Calculated properties

rhombohedral AgP2BiSe6 [R-3], 2D sheet, number of layers: 1 by r2SCAN+D3(BJ) (remark: doubtful) -> valence band maximum below the vacuum level 5.84 eV
monoclinic GeSi2N4 (010) surface [P21/m], film 7.4 angstroms in thickness by SCAN -> valence band maximum below the vacuum level 6.11 eV
trigonal ordered ZnS0.5Se0.5 (11-20) surface [P3m1], film 7.8 angstroms in thickness by PBE+D3 -> valence band maximum below the vacuum level 5.98 eV
ZrO2, (100)-oriented slab, approx. thickness 9 Å, Ti instead of the outermost Zr by WC -> valence band maximum below the vacuum level 6.02 eV
Al2SeS [Pmn21], (100) surface, 9.4 Å film by GGA-PBE -> valence band maximum below the vacuum level 5.20 eV
trigonal GeSi2 (11-20) surface [P-3m1], H-passivated thin film, t = 7.8 Å by DFT-LDA -> valence band maximum below the vacuum level 4.71 eV
orthorhombic Sn2ZnO5 (001) surface [Cmcm], film 10.3 angstroms in thickness by revTPSS -> valence band maximum below the vacuum level 6.60 eV
rhombohedral ordered InTe0.5Se0.5 [R3m], 2D sheet, number of layers: 1 by PBEsol+D3 (remark: doubtful) -> valence band maximum below the vacuum level 5.35 eV
orthorhombic ordered Sn0.5Ge0.5O2 (010) surface [Cmmm], film 6.6 angstroms in thickness by GGA-PBEsol -> valence band maximum below the vacuum level 7.72 eV
wurtzite CdSe (11-20) surface, film 4.3 angstroms in thickness by PBEsol+D3(BJ) -> valence band maximum below the vacuum level 5.93 eV [experimental value: CdSe (P63mc): ionisation energy 6.6 eV (photoemission threshold)]
rhombohedral MnCdS2 (11-20) surface [R3m], film 6.1 angstroms in thickness by GGA-PBE (remark: not the ground state) -> valence band maximum below the vacuum level 4.73 eV
O1-NiO2 [P-3m1], sheet, 3 layers by rev-vdW-DF2 -> valence band maximum below the vacuum level 8.22 eV